Computed values

PET-OMat-S (machine-learned potential) predicts that ScPdNiGa [P6₃mc, #186] has a shear modulus (Hill average) of 40.63 GPa, a Young's modulus (Hill average) of 109.2 GPa, an elastic constant C11 of 185.6 GPa, an elastic constant C12 of 97.93 GPa, an elastic constant C13 of 80.27 GPa and an elastic constant C33 of 167.8 GPa.
PET-OMat-S (machine-learned potential) gives Cr₂TaNb₂N₅ [P1, #1] a shear modulus (Hill average) of 115.0 GPa, a Young's modulus (Hill average) of 298.8 GPa, a Poisson's ratio (Hill average) of 0.299, a longitudinal speed of sound in a polycrystal of 6.705 km/s, a transverse speed of sound in a polycrystal of 3.591 km/s and an elastic Debye temperature of 553.0 K.
GFN1-xTB (tight binding) predicts that Ga₄As₃N [Pm-3m, #221] has a shear modulus (Hill average) of 29.37 GPa, a Young's modulus (Hill average) of 77.94 GPa, an elastic constant C11 of 145.1 GPa, an elastic constant C12 of 39.95 GPa, an elastic constant C44 of 19.47 GPa and a Poisson's ratio (Hill average) of 0.327.
r2SCAN predicts that wurtzite CdS [P6₃mc, #186] has a shear modulus (Hill average) of 16.79 GPa, a Young's modulus (Hill average) of 46.15 GPa, an elastic constant C11 of 84.61 GPa, an elastic constant C12 of 52.59 GPa and an elastic constant C13 of 45.36 GPa. Measurements on it find a shear modulus of 15 GPa (hexagonal, polycrystal, 293 K), a Young's modulus of 42 GPa (hexagonal, 293 K, polycrystal average from single-crystal data), a C11 of 90.7 GPa, a C12 of 58.1 GPa (hexagonal, single crystal) and a C13 of 46.38 GPa (hexagonal, single crystal).
MACE-MPA-0 (machine-learned potential) predicts that Nb₂VW₃ [P4/mmm, #123] has a shear modulus (Hill average) of 79.60 GPa, a Young's modulus (Hill average) of 217.6 GPa, an elastic constant C11 of 448.9 GPa, an elastic constant C12 of 179.0 GPa, an elastic constant C13 of 180.8 GPa and an elastic constant C33 of 473.8 GPa.
PET-OMat-S (machine-learned potential) gives ordered K₀.₅Rb₀.₅CdRuCl₆ [C2, #5] a shear modulus (Hill average) of 6.40 GPa, a Young's modulus (Hill average) of 16.95 GPa, a Poisson's ratio (Hill average) of 0.324, a longitudinal speed of sound in a polycrystal of 2.871 km/s, a transverse speed of sound in a polycrystal of 1.466 km/s and an elastic Debye temperature of 156.9 K.
PET-OMat-S (machine-learned potential) gives KHg₄Bi₃ [P4/mmm, #123] a shear modulus (Hill average) of 4.46 GPa, a Young's modulus (Hill average) of 12.77 GPa, an elastic constant C11 of 45.78 GPa, an elastic constant C12 of 23.30 GPa, an elastic constant C13 of 25.69 GPa and an elastic constant C33 of 37.73 GPa.
PET-MAD-S 1.6 (machine-learned potential) gives GaSe [Fm-3m] a shear modulus (Hill average) of 26.51 GPa, a Young's modulus (Hill average) of 69.86 GPa, an elastic constant C11 of 98.71 GPa, an elastic constant C12 of 46.56 GPa, an elastic constant C44 of 26.80 GPa and a Poisson's ratio (Hill average) of 0.318.